Li<sub>5</sub>NiCuSi<sub>2</sub> (P2<sub>1</sub>/m) by r²SCAN -> volume 13.1 Å³ per atom
K<sub>3</sub>Lu(PO<sub>4</sub>)<sub>2</sub> (potassium lutetium double phosphate) (P-3m1) by HSE06, on the structure from r2SCAN -> electronic permittivity in HSE06 2.55
Ba<sub>2</sub>Pt<sub>4</sub>Sb<sub>2</sub>S (P-3m1), wavelength: 633, thickness: 10 by PBEsol -> yellowness b* 12, chroma C* 12, share of sunlight that a flat surface absorbs 50 %, transmittance of daylight through a film 10 nm thick 43 %, width of the hyperbolic range of photon energy 0.23 eV, contrast of the reflectance between polarisations at 633 nm 11 points
BaPtSi (P2<sub>1</sub>3) by r2SCAN, for the best-conducting or the mean polarisation (remark: above a zero of ε1 at 0.51 eV that is too damped to count) -> energy of the lowest plasmon for the best-conducting or the mean polarisation 12.31 eV
Sb2S3 (P21/m) by r2SCAN, of the electrons alone, at long wavelengths -> birefringence 0.720, refractive index 3.269 [experimental value: Sb2S3 (amorphous): refractive index 3.148 (at 633 nm, ellipsometry); Sb2S3 (stibnite, Pnma): size of the birefringence 0.75 (single crystal, at 589 nm, difference of two measured principal indices)]
LuB3O6 (Ibam) by r2SCAN+rVV10 -> density 5.35 g/cm³, energy above competing phases 39 meV/atom, cohesive energy 7.04 eV/atom
KHgP (P6<sub>3</sub>/mmc) by r2SCAN+rVV10 -> net moment 0.00 μB per atom
NaCa<sub>3</sub>Cu<sub>2</sub>O<sub>6</sub> (Cm) by r2SCAN+rVV10, for the best-conducting or the mean polarisation -> energy of the lowest plasmon for the best-conducting or the mean polarisation 2.57 eV
BaCd<sub>2</sub>P<sub>2</sub> (P-3m1) by r2SCAN+rVV10 (remark: without LO-TO splitting) -> top optical phonon 263 cm⁻¹ [experimental value: highest zone-centre phonon 262 cm⁻¹ (powder, Raman)]
KP2N3F2 (P31m) by r²SCAN -> net moment 0.00 μB per atom
SrGa<sub>2</sub>I<sub>4</sub> (I4/mmm) by r2SCAN+rVV10 -> energy above competing phases 97 meV/atom
LuTiNbO6 (Cm) by HSE06 -> computed least direct gap 5.07 eV
La4P3Se (Pm-3m) by r2SCAN+rVV10 -> lowest optical vibration at Γ 87 cm⁻¹, highest vibration at Γ, without the longitudinal shift 230 cm⁻¹
NaLiSO<sub>4</sub> (lithium sodium sulfate) (P6<sub>3</sub>) by r²SCAN -> energy of formation -1.97 eV per atom
Tl<sub>2</sub>HgS<sub>2</sub> (Pbam) by r2SCAN+rVV10 -> hole mass in the heaviest direction 2.77 mₑ, holes' distance to the next band at their edge 0.33 eV, electrons' least distance to the next band, among the states near their edge 0.15 eV, holes' least distance to the next band, among the states near their edge 0.23 eV, mean mass of the heavier carrier 1.29 mₑ
Na4Al3Ge3O12I (P-43n) by r²SCAN -> energy of formation -2.37 eV per atom
NaBaOsH<sub>7</sub> (C222<sub>1</sub>) by r²SCAN -> net moment 0.00 μB per atom
CaZnF<sub>4</sub> (I4<sub>1</sub>/a) by r²SCAN -> bulk modulus 78 GPa
NaLaTi<sub>2</sub>O<sub>6</sub> (sodium lanthanum titanate) (R32) by HSE06 -> computed band gap 3.63 eV
ZnBeTe2 (R3m) by r2SCAN+rVV10 -> density 5.41 g/cm³, energy above competing phases 28 meV/atom, cohesive energy 3.11 eV/atom
V<sub>3</sub>Tc<sub>2</sub> (P4/mmm) by r²SCAN -> net moment 0.00 μB per atom
CaGd<sub>2</sub>Al<sub>2</sub>O<sub>7</sub> (I4/mmm) by r²SCAN -> net moment 0.00 μB per atom
NaZnP (P6<sub>3</sub>/mmc), temperature: 300 by r²SCAN -> lattice thermal conductivity in its best direction at 300 K by the Boltzmann equation in r2SCAN 5.59 W/(m K), lattice thermal conductivity in r2SCAN at 300 K in the worst direction 1.47 W/(m K), ratio of the lattice thermal conductivity in r2SCAN at 300 K in the best direction to that in the worst 3.8, mean lattice thermal conductivity with one isotope of each element at 300 K by the Boltzmann equation in r2SCAN 4.31 W/(m K), mean width of the phonons, as a share of their frequency, at 300 K by the Boltzmann equation in r2SCAN 2.1 %, free path beyond which half of the heat is carried at 300 K by the Boltzmann equation in r2SCAN 14.2 nm
Cs5KAs2 (P4/mmm) by r2SCAN, of the electrons alone, at long wavelengths -> birefringence 0.057, refractive index 2.599
ZnWO4 (C2/m), no spin by r²SCAN -> density 6.76 g/cm³, cohesive energy 5.58 eV/atom [experimental value: ZnWO4 (P2/c): density 7.8 g/cm³ (experimental density)]
Ga<sub>2</sub>GeSe<sub>2</sub> (P3m1) by HSE06 -> computed least direct gap 1.05 eV
NaLiCd<sub>2</sub>Sb<sub>2</sub> (P3m1), temperature: 300 by Boltzmann equation in PET-MAD, on a structure that the potential relaxed and DFT didn't -> mean lattice thermal conductivity at 300 K by the Boltzmann equation in a learned potential 1.28 W/(m K), lattice thermal conductivity in its best direction at 300 K by the Boltzmann equation in a learned potential 1.34 W/(m K), lattice thermal conductivity in its worst direction at 300 K by the Boltzmann equation in a learned potential 1.25 W/(m K), ratio of the best direction's lattice thermal conductivity to the worst's at 300 K by the Boltzmann equation in a learned potential 1.07, mean lattice thermal conductivity with one isotope of each element at 300 K by the Boltzmann equation in a learned potential 1.29 W/(m K), mean width of the phonons, as a share of their frequency, at 300 K by the Boltzmann equation in a learned potential 7.8 %
Rb2SnCl4 (C2/m) by r2SCAN+rVV10 (remark: without LO-TO splitting) -> top optical phonon 209 cm⁻¹
Ge7SiAs8Se8 (Fdd2) by r2SCAN+rVV10 -> volume 25.9 Å³ per atom
LaSI (R-3m) by derived from a calculation of effective masses (r2SCAN on HSE06+D3's structure, without spin-orbit coupling) -> mean hole mass within the layers in r2SCAN 1.21 mₑ
Ba<sub>2</sub>Au<sub>3</sub>Zn (P-6m2) by PBE -> net moment 0.00 μB per atom
Ca<sub>2</sub>CdP<sub>2</sub> (Cmc2<sub>1</sub>) by r²SCAN -> hole mass in the heaviest direction 1.55 mₑ, holes' distance to the next band at their edge 0.15 eV, electrons' least distance to the next band, among the states near their edge 0.00 eV, holes' least distance to the next band, among the states near their edge 0.09 eV, mean mass of the heavier carrier 0.51 mₑ